DFT results

We ran PBEsol on the (010) face of indium monoiodide (InI) [Cmcm] (12.5 Å film) and found that its theoretical band gap is 1.30 eV.
In experiments on MoTe2 (P63/mmc), the optical gap is 1.19 eV (film, 1 layer, 2 K, photoluminescence). When a freestanding sheet of 2H-molybdenum(IV) telluride [P6_3/mmc] (3 layers) is calculated with HSE06@PBE, the theoretical band gap is 1.23 eV.
We ran WC on the (001) surface of Li4NH [I41/a] (7.4 Å film) and found that its theoretical band gap is 1.01 eV.
We ran PBEsol on the (11-20) face of NbSiC2 [P6_3mc] (4.8 Å film) and found that its theoretical band gap is 0.00 eV.
When LiSc [P4/mmm] is calculated with PBEsol, the theoretical band gap is 0.00 eV.
When the (110) face of boron antimonide (BSb) [F-43m] (9.3 Å film) is calculated with RPBE, the theoretical band gap is 0.33 eV.
When a freestanding sheet of HfSn2SSe5 [Cm] (1 layer) is calculated with HSE06@PBE, the theoretical band gap is 1.02 eV.
We ran GW (G0W0 from PBE) on Al2InGa3P6 [Cm] and found that its theoretical band gap is 2.19 eV.
In experiments on SnO (P4/nmm), the band gap is 0.7 eV. We ran r2SCAN+rVV10 on SnO [Pmn21] and found that its theoretical band gap is 1.63 eV.
Experimentally, SnS2 (P-3m1) has a band gap of 2.28 eV (single crystal, XPS and inverse photoemission). We ran HSE06@PBE on stannic sulfide (SnS2) [Fd-3m] and found that its theoretical band gap is 2.02 eV.
When Cs4NaLiGa2Cl12 [R3m] is calculated with HSE06@PBE, the theoretical band gap is 4.59 eV.
In the lab, Bi2Se2Te (alloy, R-3m) shows a band gap of 0.25 eV (ARPES at 10-80 K). We ran PBE on skippenite (Bi2Se2Te) [R-3m] and found that its theoretical band gap is 0.53 eV.
When the (11-20) surface of GaAlSb2 [R3m] (8.6 Å film) is calculated with PBE, the theoretical band gap is 0.68 eV.
We ran PBE on ordered CaTe0.5Se0.5 [P4/mmm] and found that its theoretical band gap is 1.71 eV.
In experiments on Si (Fd-3m), the band gap is 1.12 eV (cubic, 298 K). We ran HSE06 on elemental silicon-I and found that its theoretical band gap is 1.21 eV.
Measurements on bulk AlSb (F-43m) find a band gap of 1.68 eV (27 K). We ran HSE06@PBE on the (110) surface of AlSb [F-43m] (4.4 Å film) and found that its theoretical band gap is 1.98 eV.
Experiment gives Tc (P63/mmc) a band gap of 0 eV (hcp, a metal, no gap). When hexagonal close-packed technetium is calculated with PBE, the theoretical band gap is 0.00 eV.
When ScInSi2O7 [C2] is calculated with HSE06, the theoretical band gap is 5.50 eV.
When the (010) face of TiPdSi2 [Pmc2_1] (4.8 Å film) is calculated with PBEsol, the theoretical band gap is 0.18 eV.
As measured, bulk Ca2PbO4 (orthorhombic, Pbam) has a band gap of 2.94 eV (powder). When the (010) face of dicalcium lead tetraoxide (Ca2PbO4) [Pbam] (14.6 Å film) is calculated with HSE06@PBE, the theoretical band gap is 2.81 eV.
We ran PBE on a film with its surfaces parallel to the (001) planes of ordered Mg0.5Zn0.5O (about 9 Å thick ({100} on the underlying cubic axes), with Ca for the outermost Zn) and found that its theoretical band gap is 1.21 eV.
We ran HSE06@PBE on the (100) surface of SnSiO4 [P-421m] (8.9 Å film) and found that its theoretical band gap is 3.72 eV.
We ran PBE on the (010) face of SnGe4Se2Te3 [Cm] (6.2 Å film) and found that its theoretical band gap is 0.47 eV.
Measurements on MoS1.5Se0.5 (alloy, P63/mmc) find an optical gap of 1.79 eV (1 layer, photoluminescence). When ordered MoS1.5Se0.5 [Pmn2_1] is calculated with HSE06@PBE, the theoretical band gap is 1.20 eV.